Within HSEsol, monoclinic Cu2CrAlO4 [C2/m, #12] is found to have a theoretical band-gap energy of 3.43 eV. Experiment gives Cu2CrAlO4 (alloy, R-3m) a smallest direct gap of 3.17 eV (film, transmittance).
orthorhombic Ca2Mg2Au4AlGa [C222, #21] (-4.5% (010) biaxial strain, out-of-plane dimension fixed) was studied in DFT (PBEsol) (remark: without LO-TO splitting), where its highest-frequency Γ mode without LO–TO splitting equals 377 1/cm.
monoclinic W3Te5S [Cm, #8] was studied in r²SCAN+rVV10, where its highest phonon frequency at q = 0 for the cell used in the calculation equals 362.5 1/cm and its ΔE_mix vs. R3m WS2 and R3m WTe2 equals 17.77 meV atom⁻¹.
monoclinic bismuth(III) selenide (Bi2Se3) [C2/m, #12] was studied in DFT-LDA, where its theoretical band-gap energy equals 0.23 eV. As measured, Bi2Se3 (phase not stated) has a band gap of 0.3 eV (approximate value).
Within r2SCAN meta-GGA, orthorhombic In5As3SO2 [Pmm2, #25] (uniaxial strain ε = +0.8% along [100]) (remark: without LO-TO splitting) is found to have a highest-frequency Γ mode without LO–TO splitting of 509 1/cm.
Within DFT-LDA, orthorhombic TaPd2 [Immm, #71] (remark: doubtful: the average over energy may be far from the value at the Fermi level itself, and can even change the other way) is found to have an electronic density of states near the Fermi level (within about 0.2 eV) of 0.571 states/eV per atom.
Within DFT (PBEsol), tetragonal YCuSi [P4/nmm, #129] is found to have an elastic tensor component C33 of 169.4 GPa, an elastic tensor component C44 of 65.01 GPa, an orientationally averaged unscreened plasma frequency of 3.059 eV, a free-carrier plasma energy in the ab plane of 3.486 eV, an intraband plasma frequency ωp (E ∥ c) of 1.938 eV and a directionally averaged resistivity–mean free path product of 22.67 10⁻¹⁶ Ω m².
trigonal In2AlN2As [P3m1, #156] was studied in DFT (PBEsol), where its formation energy per atom equals -0.15 eV per atom.
Be2Cd2S3Te [R3m] was studied in r2SCAN meta-GGA, where its theoretical density equals 4.425 g/cm^3, its mean nearest-neighbour (NN) spacing equals 2.345 angstrom, its cell parameter a equals 3.932 angstrom, its c equals 39.24 angstrom and its mean distance d_avg of the 4 nearest atoms from the Be site equals 2.352 angstrom.
monoclinic PTO (PbTiO3) [P21/m, #11] was studied in DFT (PBEsol), where its formation energy per atom equals -2.36 eV per atom. Experiment gives PbTiO3 (macedonite, P4mm) a formation enthalpy of -1198.7 kJ/mol (298.15 K).
monoclinic IrAl3 [P2/c, #13] (with the lattice vectors of AgAl3) was studied in DFT-LDA, where its electronic density of states near the Fermi level (within about 0.2 eV) equals 0.430 states/eV per atom.
Within OFR2, tetragonal Ta2VAlN2 [P4/nmm, #129] is found to have an atomic volume of 11.8 Å³/atom.